First-principles data

- O$_{6}$Pb$_{2}$SnZr (I4/m): HSE06@PBE computed bandgap 3.4 eV
- Al$_{2}$CoCu (R3m): AM05 computed bandgap 0.0 eV
- double perovskite Ba$_{2}$CaMoO$_{6}$: GW (G0W0@PBEsol) computed bandgap 3.6 eV
- CdHg$_{3}$Mg$_{2}$O$_{6}$ (P3m1): DFT (PBE) computed bandgap 0.0 eV
- Hg$_{4}$MgTe$_{5}$ (I-4m2), +2.25% shear, axes [110] and [001]: DFT (PBE) (remark: doubtful: so small a gap may close between the k-points) computed bandgap 0.0 eV
- AlGa$_{3}$In$_{2}$N$_{6}$ (P3m1): DFT (PBEsol) computed bandgap 0.5 eV
- BeMgS$_{4}$Zn$_{2}$ (R3m), under uniaxial strain of -1.2% in the [1-100] direction: DFT (PBE) computed bandgap 2.7 eV
- In3GaTe2Se2 (F222), +2% uniaxial strain along [001], other dimensions held: DFT (PBEsol) computed bandgap 0.0 eV
- 1T-SnSe2 (P-3m1), +3% uniaxial strain along [1-100]: GW (G0W0@PBE) computed bandgap 0.5 eV [expt.: unstrained SnSe2 (P-3m1): band gap 1.02 eV]
- O$_{3}$PbZr (P4mm): hybrid DFT (HSE06) computed bandgap 3.2 eV
- O$_{3}$Sc$_{2}$ (Ia-3), in the Y$_{2}$O$_{3}$ lattice: DFT (PBEsol) computed bandgap 3.6 eV [expt.: unstrained O3Sc2 (cubic, Ia-3): band gap 6.0 eV]
- ScGe2SbTe5 (P3m1), +3% shear strain between [1-100] and [0001]: GLLB-SC computed bandgap 0.7 eV
- TeO3 (R-3c), -1.5% biaxial strain in the (0001) plane: WC computed bandgap 1.4 eV [expt.: unstrained TeO3 (VF3-type rhombohedral (phase I, beta-TeO3), R-3c): band gap 3.25 eV (powder)]
- CoCl2, sheet, +3.6% biaxial strain in its plane: hybrid DFT (HSE06) computed bandgap 4.3 eV
- As$_{3}$In$_{6}$P$_{2}$Sb (P3m1), biaxially strained by +1% in the (0001) plane: DFT (PBEsol) computed bandgap 0.0 eV
- SnBiSbTe4 (R3m): DFT-LDA computed bandgap 0.2 eV
- PdNiGe2 (Pmn21), -2.4% biaxial strain in the (001) plane: DFT (PBEsol) computed bandgap 0.0 eV
- CdMgTe$_{2}$ (P3m1): PBE0@PBE computed bandgap 2.6 eV
- BrCsI$_{5}$RbSi (Imm2), biaxially strained by +2.4% in the (001) plane: DFT (PBEsol) computed bandgap 0.2 eV
- HfO$_{4}$Zr (P-4m2): HSE06+D3(BJ) computed bandgap 6.0 eV
- CGe$_{4}$Si$_{4}$Sn (R3m): DFT (PBEsol) computed bandgap 0.0 eV
- MoSSe, sheet, on the lattice of ZrSSe: hybrid DFT (HSE06) computed bandgap 0.0 eV
- KMgP (P4/nmm): r2SCAN0 computed bandgap 3.6 eV
- RuFeTe2Se2 (P2/m), +1.5% biaxial strain in the (100) plane: hybrid DFT (HSE06) (remark: doubtful) computed bandgap 0.7 eV
- alpha-O$_{8}$P$_{2}$Sr$_{3}$, biaxially strained by +1.6% in the (0001) plane: PBE0@PBE computed bandgap 8.4 eV
- CuOsZr$_{2}$ (P4/mmm): DFT (PBEsol) computed bandgap 0.0 eV
- Fe$_{2}$Ni$_{4}$PdPt (Pmmm), biaxially strained by +1% in the (001) plane: DFT (PBEsol) computed bandgap 0.0 eV
- F$_{2}$Hg (Fm-3m), in the CdF$_{2}$ lattice: HSE06@PBE computed bandgap 2.9 eV
- NbO$_{5}$Ta (Pm), uniaxial [100] strain of -2.25%, laterally clamped: PBE0 computed bandgap 3.8 eV
- CoNiSi$_{2}$ (P4/mmm), biaxially strained by -1.2% in the (100) plane: DFT (PBE) computed bandgap 0.0 eV
- TiSn2S5Se (P3m1): HSEsol (remark: doubtful: the step to a band edge, which was taken from another method's bands, may not hold here) computed bandgap 0.7 eV
- S$_{3}$TeVW (P3m1), in the WMoS$_{3}$Te lattice: r2SCAN+rVV10 computed bandgap 0.0 eV